With optB86b-vdW, we obtain for HfTiVN3 (space group P3m1) (remark: doubtful) a density of states N(E) averaged over approximately E_F ± 0.2 eV of 0.516 states/eV per atom. With PBE, we obtain for Ba2TiSnO6 (space group P4/mmm) (-1% biaxial strain in the (110) plane) (remark: doubtful) an orientationally averaged effective hole mass (harmonic average) of 1.137 m_0. Calculations on rocksalt ScS (space group #225) with PBEsol yield a mean atomic volume of 17.0 Å3/atom. In the lab, it shows a volume of 17.23 Å³/atom (diffraction). With PBE, we obtain for PbSiO3 (space group #221) ((111) plane strained biaxially by -0.8%) (remark: doubtful) a static dielectric constant ε_0 of 86.7. Calculations on MnCo2 (space group P-3m1) with PBE yield a density of states N(E) averaged over approximately E_F ± 0.2 eV of 1.636 states/eV per atom and a mean Fermi speed of 2.736 10⁵ m/s. Calculations on NaI (space group #194) with PBE+D3(BJ) yield a ρ of 3.138 g/cm^3, a nearest-neighbor distance averaged over all atoms of 3.085 Å, a unit cell dimension a of 5.344 Å, a lattice parameter c of 6.414 Å and a shortest distance between sodium and a neighbouring atom of 3.085 Å. Experimentally, NaI (Fm-3m) has a density of 3.67 g/cm³ (nominal density). With optB88-vdW, we obtain for MoTiSe4 (space group #187) (under an applied pressure of 6 GPa) an electronic density of states at the Fermi level N(E_F) of 0.284 states/eV per atom. With EAM (force field), we obtain for Zr2PdNi (space group P4/mmm) (remark: doubtful: it relaxed to a cell whose proportions differ from the given one's by over 8%) a lowest zone-center optical phonon frequency (negative if imaginary) of 116.4 cm-1. Calculations on AlBa2SbO6 (space group #123) with r²SCAN+D3(BJ)-ATM yield an arithmetic mean of the Voigt and Reuss shear moduli of 113.2 GPa, an E_Hill of 274.7 GPa, an elastic constant C11 of 305.1 GPa, an elastic constant C12 of 105.1 GPa and an elastic constant C13 of 102.8 GPa. Calculations on ordered Al0.25In0.5Ga0.25N (space group #8) ([010], [100] shear strain component = +2.25%) with PBE0@PBE yield a calculated smallest valence-to-conduction band gap at the same k-point of 2.304 eV. With PET-OMAD-S (machine-learned potential), we obtain for ordered W0.5Mo0.5N (space group #156) a mean atomic volume of 9.9 Å3/atom. Calculations on AgAu2Ge (space group #38) with optB86b-vdW (remark: doubtful: it includes the strain energy of another functional's geometry) yield an E_f of 0.05 eV per atom. Calculations on Ca2HgSb (space group Fm-3m) (+1% biaxial strain in the (111) plane) with PBE yield a density of states N(E) averaged over approximately E_F ± 0.2 eV of 0.764 states/eV per atom and a mean Fermi speed of 5.557 10⁵ m/s. Calculations on brookite (TiO2) (uniaxial strain ∥ [001]: -3%, transverse dimensions constant) with PET-OMAD-S (machine-learned potential) yield a strain energy E_s of 9.350 meV per atom and a σ_uniaxial (tensile > 0) of -9.637 GPa. With PBE+D3(BJ), we obtain for ScSb3SeTe5 (space group #8) an E_f of -0.36 eV per atom. With HSE06@PBE, we obtain for Hf3Si3N8 (space group Imm2) (at 8 GPa) a calculated bandgap of 2.80 eV. Calculations on ordered PbHf0.5Ti0.5O3 (space group #123) with mBJ yield an orientationally averaged effective hole mass (harmonic average) of 0.542 m_0. Calculations on ordered WS1.5Te0.5 (space group #156) with rev-vdW-DF2 yield a ρ of 8.352 g/cm^3, a nearest-neighbor distance averaged over all atoms of 2.476 Å, a unit cell dimension a of 3.256 Å, a lattice parameter c of 25.61 Å and a mean W-site bond distance (CN = 6) of 2.501 Å. With GLLB-SC, we obtain for ordered LiTa0.5Nb0.5O3 (space group #146) a calculated bandgap of 6.70 eV. Calculations on ordered InSb0.25P0.75 (space group #215) ((001) plane strained biaxially by +4.5%) with PET-OMAD-S (machine-learned potential) yield a mean atomic volume of 28.4 Å3/atom. With PBEsol, we obtain for NaAgBr2 (space group P4/mmm) an orientationally averaged effective hole mass (harmonic average) of 0.568 m_0, an arithmetic mean of the Voigt and Reuss shear moduli of 12.16 GPa, an E_Hill of 32.77 GPa, an elastic constant C11 of 51.10 GPa and an elastic constant C12 of 33.45 GPa. Calculations on ordered Ga0.5In0.5Sb (space group #156) with PBE+D3 yield a density of states N(E) averaged over approximately E_F ± 0.2 eV of 0.020 states/eV per atom. Calculations on a sheet of PdNb2Te6 (-1.5% biaxial strain in its plane) with PBEsol yield a density of states N(E) averaged over approximately E_F ± 0.2 eV of 0.368 states/eV per atom, a strain energy E_s of 4.402 meV per atom and an avg. in-plane σ_2D (tension > 0) of -1.071 N/m. With HSE06, we obtain for a freestanding sheet of AsSbSeTe2 an electron affinity χ of 4.20 eV. Calculations on HfCdO3 (space group #12) with r²SCAN yield a mean atomic volume of 13.6 Å3/atom. Calculations on GaBiSe2Te (space group #160) with MACE-MPA-0 (machine-learned potential) (remark: doubtful: it includes the strain energy of another functional's geometry) yield an E_f of -0.31 eV per atom. Calculations on Ni2AsBr (space group #115) (+1.2% uniaxial strain parallel to [100]) with MACE-MPA-0 (machine-learned potential) yield a mean atomic volume of 19.2 Å3/atom. With PBE+D3(BJ), we obtain for ordered MoS0.75Se0.75Te0.5 (space group #6) ((001) plane strained biaxially by -1%) a longest Te–neighbour distance in the first coordination sphere of 2.708 Å and an out-of-plane strain ε_⊥ for the (001) orientation of 0.429 %. Calculations on B2 MnNi (keeping the NiTi lattice) with LDA+SOC yield a density of states N(E) averaged over approximately E_F ± 0.2 eV of 0.780 states/eV per atom, a mean Fermi speed of 2.963 10⁵ m/s and a largest on-site spin moment of 3.460 μ_B. Calculations on HgKRbO2 (space group #107) with PBE0@PBE yield a calculated smallest valence-to-conduction band gap at the same k-point of 4.292 eV. Calculations on TaInLaKO6 (space group #99) with r²SCAN+rVV10 (remark: doubtful) yield an effective mass of electrons of 0.46 m_0. Calculations on Pt2Co3Si10 (space group #139) ((100) in-plane biaxial strain of -1.5%, no out-of-plane cell relaxation) with PBEsol yield a density of states N(E) averaged over approximately E_F ± 0.4 eV of 0.225 states/eV per atom, a strain energy E_s of 8.355 meV per atom and a mean in-plane stress (negative in compression) of -6.717 GPa.